Computed values

We ran LDA+U on cubic MnO2 (Fd-3m) (NM calculation) (remark: doubtful: it includes the strain energy of another functional's geometry) and found that its energy referenced to the solution from a ferromagnetic initial guess is 3020 meV per Mn atom.

When monoclinic CdAl4O7 (C2/c) (uniaxial strain ∥ [100]: -1.2%) is calculated with PBE0@PBE, the calculated VBM–CBM gap is 5.6 eV.

We ran DFT (PBEsol) on trigonal AlYO3 (P3m1) (under 6 GPa) and found that its lowest optical phonon frequency at Γ (imaginary shown as negative) is 153.7 cm⁻¹.

When TiO2(B) (C2/m) is calculated with PBEsol0, the calculated VBM–CBM gap is 5.1 eV. As measured, TiO2 (C2/m) has a band gap of 3.0 eV (TiO2 (B), n-type).

When orthorhombic GeS (Cmcm) is calculated with r²SCAN+rVV10 (remark: doubtful: it includes the strain energy of another functional's geometry), the formation enthalpy is -0.3 eV per atom. Experiment gives GeS (orthorhombic, Pnma) a formation enthalpy of -69 kJ/mol.

When hcp Al (P63/mmc) is calculated with DFT (PBE), the compression modulus is 77 GPa. When Al (Fm-3m) is measured, the bulk modulus is 72.2 GPa (300 K).

We ran PET-MAD-S 1.6 (machine-learned potential) on TiTaCN (Cm) and found that its G_H is 160.6 GPa, its VRH Young's modulus is 397.9 GPa, its Poisson's ratio from the Hill-averaged bulk and shear moduli is 0.239, its longitudinal wave speed c_L in a polycrystal is 6.793 km/s, its isotropic aggregate V_S is 3.980 km/s and its Debye temperature from elastic constants is 601.3 K.

We ran DFT (PBEsol) on hcp Ni (P6_3/mmc) (-1.6% equibiaxial strain in (11-20)) and found that its average volume per atom is 10 Å³ per atom. In the lab, unstrained Ni (Fm-3m) shows a volume of 10.94 Å³/atom (293 K, diffraction).

When tetragonal SnSi2Ge3 (I-4m2) (-0.75% equibiaxial strain in (001)) is calculated with DFT (PBEsol), the average volume per atom is 23 Å³ per atom.

When hexagonal Rb3Sb (P63/mmc) is calculated with rSCAN, the calculated VBM–CBM gap is 0.4 eV. When Rb3Sb (cubic) is measured, the band gap is 1.0 eV (p-type photocathode).

We ran RPBE on Mn3Fe3Sn2 (P4mm) and found that its calculated VBM–CBM gap is 0.0 eV.

When orthorhombic GaAl3As4 (Amm2) is calculated with DFT (PBEsol), the average volume per atom is 23 Å³ per atom.

We ran PET-MAD-S 1.6+D3(BJ) (machine-learned potential) on monoclinic Ga3AlO6 (Cm) (uniaxial strain ∥ [010]: -0.8%) and found that its average volume per atom is 10 Å³ per atom.

When Cd2Ta2O7 (Fd-3m) (-3% biaxial strain in the (001) plane) is calculated with CHGNet 0.3.0 (machine-learned potential), the strain energy per atom is 18.79 meV per atom and the mean in-plane stress (negative in compression) is -7.764 GPa.

We ran DFT (PBEsol) on tetragonal La2RuAlO6 (P4/mmm) (under 8 GPa) and found that its average volume per atom is 11 Å³ per atom.

When tetragonal Pb3HfSnO7 (I4mm) is calculated with MACE-MPA-0 (machine-learned potential), the lowest optical phonon frequency at Γ (imaginary shown as negative) is -96.23 cm⁻¹.